formula  symmetry  case  method  remark  result  observed
Sc2InYN4  R-3m  -  DFT-PBEsol  -  crystal density 5.900 g cm⁻³; mean distance to the closest neighbouring atom 2.284 Å; lattice parameter along the a axis 3.279 Å; c-axis length 31.71 Å; average Y-site bond length (6 nearest neighbors) 2.373 Å  -
Be2SrN2  I4/mcm  -  PET-OMAD-S (machine-learned potential)  -  cell volume per atom 11.6 Å^3/atom  volume = 11.93 Å³/atom (diffraction)
4H-Ag  P63/mmc  -  DFT (r2SCAN)  -  near-Fermi-level density of states (DOS, window half-width ≈ 0.2 eV) 0.265 states/eV per atom; average Fermi velocity 14.17 10⁵ m/s; direction-averaged ωp 9.146 eV; unscreened plasma energy in the basal plane 9.104 eV; intraband plasma energy for polarisation parallel to the c axis 9.228 eV; directionally averaged resistivity–mean free path product 8.623 10⁻¹⁶ Ω m²  Ag (Fm-3m): plasma energy = 9 eV, plasma energy = 9.2 eV (optical constants)
anti-NiAs-type niobium nitride  -  (0001) biaxial strain, ε = -1.2%  DFT (r2SCAN)  -  cell volume per atom 10.5 Å^3/atom  unstrained NbN (P63/mmc): volume = 10.55 Å³/atom (diffraction)
zinc-blende gallium arsenide  -  -0.5% axial strain in the [110] direction  Tersoff (force field)  -  strain energy 0.177 meV per atom; uniaxial normal stress (compression negative) -0.503 GPa  -
wurtzite zinc oxide  -  2 GPa  DFT-PBEsol  -  cell volume per atom 11.6 Å^3/atom  ZnO (P63mc) at ambient pressure: volume = 11.90 Å³/atom (298 K, diffraction)
MoTi  P21/m  -  DFT-PBEsol  -  lattice parameter along the a axis 2.769 Å; b-axis lattice constant 4.487 Å; c-axis length 5.116 Å; crystal density 7.697 g cm⁻³; mean distance to the closest neighbouring atom 2.628 Å; lattice parameter β (conventional cell) 102.5 deg  -
alpha-LiGaO2  R-3m  -  DFT-PBEsol  -  εs 15.9  LiGaO2 (Pna21): static permittivity = 8.5 (for longitudinal-wave transducer element)
InGaN2  P3m1  +1.2% biaxial strain in the (0001) plane  MACE-MPA-0 (machine-learned potential)  -  strain energy 2.853 meV per atom; average in-plane stress (tensile positive) 2.724 GPa  -
zinc-blende cadmium telluride  F-43m  -  DFT-PBE  -  cell volume per atom 36.3 Å^3/atom  volume = 34.01 Å³/atom (diffraction)
NbTaHfC3  I4mm  -  DFT-PBEsol  without LO-TO splitting  highest optical phonon frequency at Γ 648 1/cm  -
Be2CaAs2  P-3m1  -  GW (G0W0 from PBE)  -  theoretical energy gap 1.40 eV  -
hcp lanthanum  P63/mmc  (10-10) biaxial strain, ε = -0.75%  PET-MAD-S 1.6 (machine-learned potential)  -  cell volume per atom 36.4 Å^3/atom  unstrained La (Fm-3m): volume = 37.03 Å³/atom (diffraction)
Al2ScN3  I-4m2  -  DFT-PBEsol  -  cell volume per atom 11.7 Å^3/atom  -
ordered Ti0.75Zr0.25N  P-6m2  -  DFT-PBEsol  -  ρ(300 K) 20.2 micro-ohm cm  -
periclase (magnesium oxide)  -  shear strain of +3% between the [110] and [001] directions  DFT-PBEsol  -  theoretical lowest direct band-gap energy E_dir 4.513 eV  unstrained MgO (Fm-3m): band gap = 7.8 eV (direct)
MoZrN  P3m1  -  DFT-PBEsol  -  bulk modulus K 224 GPa  -
strontium monosilicide (SrSi)  Cmcm  -  DFT (r2SCAN)  -  near-Fermi-level density of states (DOS, window half-width ≈ 0.2 eV) 0.295 states/eV per atom; direction-averaged ωp 2.268 eV; directionally averaged resistivity–mean free path product 45.81 10⁻¹⁶ Ω m²  -
ordered Hf0.5Ti0.5N  P4/mmm  -  revPBE  -  near-Fermi-level density of states (DOS, window half-width ≈ 0.4 eV) 0.396 states/eV per atom  -
Au  Fm-3m  at 4.5 GPa  DFT-PBEsol  -  bulk modulus K 202 GPa  Au (fcc, Fm-3m) at ambient pressure: bulk modulus = 167 GPa (298 K)
Cu2AgNi  P4/mmm  -  DFT-PBEsol  doubtful  average Fermi velocity 4.438 10⁵ m/s  -
Ag2Ga3  P-3m1  -  DFT-PBE  -  near-Fermi-level density of states (DOS, window half-width ≈ 0.2 eV) 0.376 states/eV per atom  -
AlB2-type magnesium diboride  -  -0.8% axial strain in the [0001] direction  vdW-DF-cx  -  near-Fermi-level density of states (DOS, window half-width ≈ 0.2 eV) 0.236 states/eV per atom; average Fermi velocity 8.320 10⁵ m/s; strain energy 0.556 meV per atom; uniaxial normal stress (compression negative) -2.424 GPa  -
TaTiMoP3  P3m1  -  DFT (r2SCAN)  -  formation energy -0.95 eV/atom  -
AlGa2NAs2  I-4m2  (001) biaxial strain, ε = -1%  DFT-PBEsol  -  strain energy 1.661 meV per atom; average in-plane stress (tensile positive) -1.445 GPa  -
rock-salt SrO  Fm-3m  -  DFT-PBEsol  -  modulus of rigidity (Hill average) 59.95 GPa; Young's modulus (Voigt–Reuss–Hill average) 148.3 GPa; C11 185.5 GPa; C12 48.14 GPa; C44 54.74 GPa; Poisson's ratio from the Hill-averaged bulk and shear moduli 0.237  shear modulus = 59 GPa (cubic, 293 K, polycrystal average from single-crystal data), Young's modulus = 143 GPa (cubic, polycrystal, 293 K), C11 = 173 GPa, C12 = 45 GPa (ultrasonic pulse-echo), C44 = 56 GPa (single crystal, single-crystal ultrasonics), Poisson's ratio = 0.21 (cubic, polycrystal, 293 K)
ordered Mg0.5Zn0.5Se  R-3m  -3.6% axial strain along [0001] at fixed cross-section  HSE06@PBE  -  theoretical lowest direct band-gap energy E_dir 1.443 eV  -
fcc copper  -  -  RPBE  -  near-Fermi-level density of states (DOS, window half-width ≈ 0.4 eV) 0.317 states/eV per atom  -
Mg2SrAs2  P-3m1  -  PET-OMAD-S (machine-learned potential)  -  modulus of rigidity (Hill average) 35.38 GPa; Young's modulus (Voigt–Reuss–Hill average) 85.04 GPa; C11 95.52 GPa; C12 29.78 GPa; C13 24.04 GPa; C33 82.95 GPa  -
Al2CuAg  R3m  -  PET-OMAD-S (machine-learned potential)  -  modulus of rigidity (Hill average) 20.58 GPa; Young's modulus (Voigt–Reuss–Hill average) 57.81 GPa; C11 141.7 GPa; C12 82.21 GPa; C13 67.48 GPa; C33 191.6 GPa  -
Sn6YLa  Fm-3m  -  DFT (r2SCAN)  -  near-Fermi-level density of states (DOS, window half-width ≈ 0.4 eV) 0.506 states/eV per atom  -
barium (Ba)  Im-3m  +2.4% axial strain in the [111] direction  DFT (r2SCAN)  -  ρ(300 K) 25.3 micro-ohm cm  unstrained Ba (Im-3m): resistivity = 36 μΩ cm (293 K)